## monoclinic LiTi2B6 (C2/m, no. 12)
DFT-PBEsol results
shear modulus G: 186 GPa
E: 426 GPa

## orthorhombic MgBe2Te3 (Cmc21, no. 36)
DFT-HSE06 results
formation enthalpy: -0.65 eV atom⁻¹

## trigonal SrPa2O6 (P-31m, no. 162), (0001) surface
DFT-r2SCAN results
surface formation energy: 0.49 J m⁻²

## LaNiSi (I41md)
DFT-r2SCAN results
bulk modulus: 97 GPa

## tetragonal CuAlTe2 (P-4m2, no. 115), (001) surface
r²SCAN+rVV10 results
semi-local DFT ionization potential (IP): 4.58 eV
electron affinity (semilocal DFT): 3.43 eV

## monoclinic RuAsTe (P21/c, no. 14)
DFT-HSE06 results
theoretical E_g: 1.66 eV

## alpha-WB (I41/amd, no. 141), pH: 7
a Pourbaix diagram (r²SCAN, with tabulated energies of ions and oxides) results
aqueous decomposition free energy ΔG_pbx at 0 V and pH 7: 1.55 eV atom⁻¹
fraction of non-O, non-H atoms dissolved or released as gas at pH 7 and 0 V: 100 %
PBR based on oxygen-containing solid products (pH 7, 0 V): 0.0

## orthorhombic LaIr2B2 (Fddd, no. 70), (111) surface
DFT-r2SCAN results
remark: on (111), nearest to Ir and La
r2SCAN dissociative adsorption energy of CH4 (adjacent fragments): 0.03 eV

## Ba4Cu3O7 (P42/mmc)
r²SCAN+U results
formation enthalpy: -1.98 eV atom⁻¹

## GdAsO4 (I41/amd)
DFT-r2SCAN results
shear modulus G: 54 GPa
E: 142 GPa

## monoclinic MgAl2Te4 (Pc, no. 7)
r²SCAN+rVV10 results
magnetization M: 0.00 Bohr magnetons per atom

## monoclinic RbAlTh2Ti2O10 (P21/c, no. 14)
DFT-r2SCAN results
weighted surface energy of the Wulff shape: 0.63 J m⁻²
Wulff area fraction of the main facet family: 63 %
Wulff shape flatness: 3.18
crystal elongation from the Wulff construction: 1.08
sphericity of the equilibrium crystal shape: 0.72
energy of formation for a particle 5 nanometres in size: -3.391 eV atom⁻¹

## tetragonal Pd5Se4 (P42/m, no. 84)
DFT-r2SCAN results
ρ_calc: 8.13 g/cc
decomposition energy ΔE_d (compound minus competing phases): 65 meV atom⁻¹
density of states at the Fermi level: 0.34 per eV per atom

## monoclinic CsAlSi3P4 (P21/m, no. 11), (001) surface
r²SCAN+rVV10 results
semi-local DFT ionization potential (IP): 1.58 eV
electron affinity (semilocal DFT): -0.03 eV

## monoclinic ScTi2Ir3 (C2/m, no. 12), (310) surface
DFT-PBEsol results
electron work function: 4.19 eV

## tetragonal Ag4Bi4O4S5 (I4/mmm, no. 139)
r²SCAN+rVV10 results
theoretical E_g: 0.00 eV